DFT results

ordered Cd$_{0.5}$Zn$_{0.5}$F$_2$ (#65), -3% strain applied along the [100] axis
functional: AM05
mean atomic volume: 13.1 Å³ per atom

AlBNP (#156)
functional: LDA
mean atomic volume: 11.2 Å³ per atom

rhombohedral Sb$_2$Se$_3$
functional: vdW-DF-cx
mean atomic volume: 27.6 Å³ per atom
measured: Sb2Se3 (Pnma): volume 27.09 Å³/atom (diffraction)

ordered InP$_{0.5}$As$_{0.5}$ (#160)
functional: GGA-PBEsol
mean atomic volume: 26.7 Å³ per atom